Calculated properties

Ir9Ag2Cu (Pm) by SevenNet-l3i5 (machine-learned potential) → mean atomic volume 14.9 Å³/atom
IrTe2 (C2/m) by DFT (r2SCAN) → mean atomic volume 24.3 Å³/atom; vs experiment: IrTe2 (C2): volume = 23.77 Å³/atom (100 K, diffraction)
Bi3Se4 (R-3m) by PBE+D3(BJ) → mean atomic volume 28.3 Å³/atom; vs experiment: volume = 29.67 Å³/atom (diffraction)
scotlandite (PbSO3) by optB88-vdW → mean atomic volume 15.1 Å³/atom; vs experiment: volume = 14.77 Å³/atom (diffraction)